Calculations on M23C6-type C6Cr21Mo2 with r²SCAN yield a bulk modulus B of 87 GPa.
Measurements on AsCV2 (P63/mmc) find a band gap of 0 eV (MAX phase, a metal, no gap). Calculations on AsCV2 MAX phase with r²SCAN yield a calculated band-gap energy of 0.00 eV.
With r²SCAN, we obtain for cubic ReTa2W(110) surface (Fm-3m, No. 225) a work function φ of 4.73 eV.
With HSE06, we obtain for hexagonal B9Ba3O18Sc (P63/m, No. 176) a calculated band-gap energy of 7.33 eV.
Calculations on honeycomb IrNa2O3 with r²SCAN (remark: the magnetic order is undecided) yield a net magnetization of 0.17 μB/atom.
With r²SCAN, we obtain for tetragonal MnNi2 (I41/amd, No. 141) a G of 85 GPa and an elastic modulus of 220 GPa.
Calculations on monoclinic C2HfZr2 (C2/c, No. 15) with r²SCAN yield a G of 117 GPa and an elastic modulus of 285 GPa.
Calculations on Co2Ga (Cmcm) (double counting: fixed, bands: pbesol, kelvin: 600) with PBEsol+DMFT at 600 K with a fixed double counting yield a magnetic-ion share of the DMFT DOS at the gap edge where that share is smaller (0 if gapless or if a wide band sets the gap) of 0.00 % and a DMFT average long-lived local moment per Co atom of 0.72 Bohr magnetons.
Measurements on InBO3 (R-3c) find a bulk modulus of 158 GPa (synchrotron powder XRD in a diamond anvil cell at room temperature). With r²SCAN, we obtain for calcite-type InBO3 (R-3c) a bulk modulus B of 174 GPa.
With diffusion Monte Carlo on cohesion (with LDA's fixed nodes, against r²SCAN), we obtain for hexagonal Al5HO8 (P63mc, No. 186) a change in cohesive energy on going from DFT to diffusion QMC of 0.05 eV per atom.
With r²SCAN, we obtain for orthorhombic Al6Cu6Mg (Immm, No. 71) a crystal density of 5.22 g/cm³, an E_compound − E_competing phases of 23 meV per atom, a cohesive energy Ec of 3.81 eV per atom and a DOS at EF of 0.28 per eV per atom.
Calculations on cubic I6Rb2Si (Fm-3m, No. 225) with r²SCAN+rVV10 yield a G of 8 GPa and an elastic modulus of 20 GPa.
Calculations on tetragonal As2Ca2OSr2(001) surface (I4/mmm, No. 139) with r²SCAN yield a surface energy γ of 0.50 J/m2.
Experiment gives Sb2Se2Te (R3m) a volume of 28.79 Å³/atom (diffraction). Calculations on rhombohedral Sb2Se2Te (R-3m, No. 166) with r²SCAN+rVV10 yield a mean atomic volume of 29.1 Å³ per atom.
Calculations on tetragonal BaO9V4 (P4/n, No. 85) with r²SCAN+U yield a calculated band-gap energy of 2.34 eV.
Calculations on tetragonal Ga2Se2Te (I41md, No. 109) with HSE06 yield a calculated band-gap energy of 2.52 eV.